Al5W in P6322 / WC / volume: 15.2 Å³/atom
Al5Rh2 in P63/mmc, (10-10) biaxial strain, ε = +1% / PET-MAD-S 1.6 (machine-learned potential) / volume: 15.3 Å³/atom
cubic ScN / MS2 / formation energy: -2.06 eV/atom; vs measured: formation enthalpy -284.5 kJ/mol (single crystal, 298 K)
Cu2O in Pn-3m, under uniaxial strain of +2% in the [111] direction / rigid-ion Morse (force field) (remark: without LO-TO splitting) / highest zone-center phonon frequency: 703 cm-1; vs measured: unstrained Cu2O (cuprite, Pn-3m): highest zone-centre phonon 605 cm⁻¹ (single crystal, infrared reflectance with Kramers-Kronig transformation)
PbSe, sheet / DFT-r2SCAN / electron affinity: 2.94 eV
BSbO4 in P3121 / HSE06@PBE / calculated smallest direct gap: 4.439 eV
MoCrN2 in P-6m2 / DFT-PBEsol (remark: not the ground state) / net magnetic moment: 0.27 μB/atom
TiKPI in R3m / MACE-MPA-0 (machine-learned potential) / bulk modulus: 36 GPa
PtPdSi2 in P21/m, +2.4% uniaxial strain along [001], other dimensions held / PET-OMat-S (machine-learned potential) / energy relative to the unstrained cell: 6.448 meV/atom / uniaxial stress, positive in tension: 5.391 GPa
AlGa2As3 in Cm / MS2 / mean electron effective mass: 0.08 m_e
Co2NiPt in P4mm / DFT-PBEsol / density of states within about 0.2 eV of the Fermi level: 1.165 states/eV per atom / mean Fermi velocity: 2.200 10⁵ m/s / spin polarisation near the Fermi level: -74.98 % / largest spin moment on one atom: 1.844 μB / Drude plasma energy (mean over directions): 5.260 eV / Drude plasma energy (in the basal plane): 5.053 eV
In2GaP3 in I-4m2 / PET-MAD-S 1.6 (machine-learned potential) (remark: without LO-TO splitting) / highest zone-center phonon frequency: 345 cm-1
InAl2P3 in P3m1 / DFT-PBEsol / static dielectric constant: 11.4
Na2PO8Br in P3, in the unit cell of Na2PO8Cl / DFT-PBEsol (remark: doubtful) / density of states within about 0.4 eV of the Fermi level: 0.748 states/eV per atom
LiCNi3 in Pm-3m, in the unit cell of MgCNi3 / DFT-PBE / net magnetic moment: 0.14 μB/atom
ordered Ge0.9Si0.1 in R3m, (0001) biaxial strain, ε = -2.4% / DFT-PBEsol / energy relative to the unstrained cell: 14.54 meV/atom / mean in-plane stress, positive in tension: -4.539 GPa